First-principles data

Mo₃RhAl₄ in Cmmm, no. 65 / PET-OMat-S (machine-learned potential) / ΔEf: -0.30 eV atom⁻¹
Sr₃InO in Pm-3m, no. 221 / GGA-PBEsol / density of states within about 0.2 eV of the Fermi energy: 0.963 states/eV per atom / ħω_p (directional average): 2.861 eV / (ρλ)_avg over directions: 21.95 10⁻¹⁶ Ω m²
K₃TeO₄Cl in P-43m, no. 215 / r2SCAN meta-GGA / conduction-band effective mass: 0.72 m_0
CaLa₂YRu in P4/mmm, no. 123 / TM / ΔEf: -0.04 eV atom⁻¹
Zn₅Se₂Te₃ in R3m, no. 160 / r2SCAN meta-GGA (remark: without LO-TO splitting) / top zone-centre optical mode: 224 1/cm
Cd3Hg2Te5 in Imm2 / PET-OMat-S+D3(BJ) (machine-learned potential) / ΔEf: -0.24 eV atom⁻¹
SrBe2P2 in P-3m1 / HSEsol / calculated band gap Eg: 1.15 eV
Hf₂GaN in P6₃/mmc, no. 194 / r2SCAN meta-GGA / a-axis lattice constant: 3.205 Å / cell parameter along the c axis: 13.83 Å / ρ: 11.90 g/cm³ / average distance from each atom to its closest neighbor: 2.398 Å / shortest bond length from Hf to its first coordination sphere: 2.240 Å / longest center-to-vertex distance in the Hf coordination polyhedron: 2.240 Å
RbKSe₆At₂ in R3, no. 146 / r2SCAN meta-GGA / calculated band gap Eg: 1.47 eV
bcc W / optB86b-vdW / density of states within about 0.2 eV of the Fermi energy: 0.460 states/eV per atom / mean carrier speed at the Fermi energy: 8.199 10⁵ m/s / ħω_p (directional average): 7.723 eV / (ρλ)_avg over directions: 8.115 10⁻¹⁶ Ω m²; vs measured: plasma energy = 6.41 eV (Drude fit by eye to infrared optical constants); W (Im-3m): product of resistivity and mean free path = 10.1 10⁻¹⁶ Ω m² (film, by Fuchs' model, Fuchs-Sondheimer fit of resistivity against thickness)
CsLiH4N2 in Pm / GGA-PBEsol / ρ: 2.684 g/cm³ / average distance from each atom to its closest neighbor: 1.393 Å / a-axis lattice constant: 5.300 Å / b-axis lattice constant: 3.624 Å / cell parameter along the c axis: 5.818 Å / conventional unit-cell parameter β: 107.8 degrees
CaLa₃Fe₄C₄ in I4mm, no. 107 / HSEsol / calculated band gap Eg: 0.00 eV
ZrTa₃Si₄Te₄ in I4mm, no. 107, (001) in-plane biaxial strain of +2.4% / rVV10 / atomic volume: 22.8 Å³/atom
NaAgHgGeSSe3 in P1 / AM05 / ΔEf: -0.37 eV atom⁻¹
CaAg5 in F-43m / TPSS (remark: doubtful: it includes the strain energy of another functional's geometry) / ΔEf: -0.13 eV atom⁻¹
Au3Cu5 in Cmmm, at 9 GPa / GGA-PBEsol / calculated band gap Eg: 0.00 eV